Calculated properties

With GGA-PBEsol, we obtain for Sc2In2GaN5 in Cm (+1.5% shear strain between [100] and [010]) an effective mass of electrons of 0.20 m₀.
Calculations on lithium bismuthate in R-3c ((0001)-plane biaxial strain: -1%) with GGA-PBEsol yield a computed min. direct gap of 0.861 eV. In the lab, unstrained LiBiO3 (Pccn) shows an optical gap of 1.8 eV (diffuse reflectance).
With HSEsol, we obtain for beta-silicon nitride a computed min. direct gap of 5.836 eV. Experimentally, Si3N4 (cubic spinel, Fd-3m) has a band gap of 4.8 eV (powder, soft X-ray absorption and emission spectroscopy).
Calculations on GeHf3O8 in P2/m with r²SCAN yield an orientationally averaged effective hole mass (harmonic average) of 1.891 m₀.
With rev-vdW-DF2, we obtain for GaAl2BN4 in P3m1 an orientationally averaged effective hole mass (harmonic average) of 0.515 m₀.
With DFT-LDA, we obtain for 1T-TiTe2 in P-3m1 (on the lattice of ZrTe2) a DOS within ~0.2 eV of EF of 0.488 states/eV per atom and a ⟨vF⟩ of 3.719 10⁵ m/s.
Calculations on HfZrTi2N4 in Pmm2 with MACE-MPA-0 (machine-learned potential) yield a heat of formation of -1.7 eV atom⁻¹.
Calculations on HfTaV4N6 in P3m1 (-2.4% biaxial strain in the (10-10) plane, other dimensions held) with revPBE yield a DOS within ~0.4 eV of EF of 0.668 states/eV per atom.
With PET-OMat-S (machine-learned potential), we obtain for MnAu2Al in Fm-3m a heat of formation of -0.3 eV atom⁻¹.
Calculations on BiIn3Se2Te4 in Imm2 with PET-OMAD-S (machine-learned potential) yield a bulk modulus B0 of 47 GPa.
With MACE-MPA-0 (machine-learned potential), we obtain for Sn3Pb3Si2 in P3m1 (-1% uniaxial strain parallel to [1-100]) a volume of 33 A^3/atom.
Calculations on WMo3Te8 in Imm2 (-0.5% uniaxial strain parallel to [100]) with rev-vdW-DF2 yield a longest W bond length in the first coordination shell of 2.735 angstrom and a ⟨ε⊥⟩ of 0.092 %.